Calculated properties

monoclinic HfTi2IrSi4 (Pm), (001) in-plane biaxial strain of +2.4% | MACE-MPA-0 (machine-learned potential) | volume: 15 Å³ per atom
monoclinic NbWSn2S8 (Cm) | PBE+D3(BJ) | volume: 20 Å³ per atom
trigonal InAl3N3As (P3m1) | DFT (PBE) | density: 4.436 g/cm³ | mean distance to the nearest neighbour: 2.013 Å | lattice constant a: 3.415 Å | lattice constant c: 11.59 Å | mean distance from the Al site to its first shell of neighbours: 1.991 Å
karrooite (MgTi2O5) (Cmcm), +2% biaxial strain in the (001) plane | DFT (PBE) | energy relative to the unstrained cell: 9.697 meV/atom | mean in-plane stress, positive in tension: 6.589 GPa
trigonal AlB3N2As2 (P3m1), under 1 GPa | DFT (PBE) | density: 4.289 g/cm³ | mean distance to the nearest neighbour: 1.794 Å | mean distance from the As site to its first shell of neighbours: 2.192 Å
monoclinic TiSi3O8 (C2/m), cell parameters taken from GeSi3O8 | r2SCAN meta-GGA (remark: doubtful) | mean electron effective mass: 2.39 electron masses
rhombohedral AgSbO3 (R-3c) | r2SCAN meta-GGA | volume: 12 Å³ per atom [experimental value: AgSbO3 (Fd-3m): volume 13.44 Å³/atom (298 K, diffraction)]
trigonal Sn3SeTe2 (P-3m1), (0001) in-plane biaxial strain of +1.2% | DFT (PBEsol) | volume: 30 Å³ per atom
tetragonal Pb2NbTiO6 (P4/mmm) | AM05 | density of states within about 0.2 eV of the Fermi level: 0.240 states/eV per atom
rhombohedral Au4C3 (R-3m) | DFT (PBEsol) | volume: 14 Å³ per atom
hexagonal AuGaSSe (P-6m2) | PBE+D3(BJ) | density: 6.510 g/cm³ | mean distance to the nearest neighbour: 2.432 Å | lattice constant a: 3.903 Å | lattice constant c: 14.61 Å | mean distance from the Au site to its 4 nearest neighbours: 2.523 Å
perovskite GdScO3, (001) in-plane biaxial strain of +3% | DFT (PBE) | longest distance from Gd to its first shell of neighbours: 2.985 Å | strain normal to the (001) plane: -2.383 %
rhombohedral Ba2CuO2Cl (R-3m), (0001) in-plane biaxial strain of -2% | PET-OMat-S (machine-learned potential) | energy relative to the unstrained cell: 5.200 meV/atom | mean in-plane stress, positive in tension: -1.621 GPa
orthorhombic W2GeSi3 (Amm2), (001) in-plane biaxial strain of -0.8% | DFT (PBEsol) | longest distance from W to its first shell of neighbours: 2.709 Å | strain normal to the (001) plane: 0.345 %
orthorhombic Ag2AlGaSe4 (Ama2) | DFT (PBE) | volume: 26 Å³ per atom
cubic Cs2AgInCl6 | DFT (PBE) | calculated smallest direct gap: 0.966 eV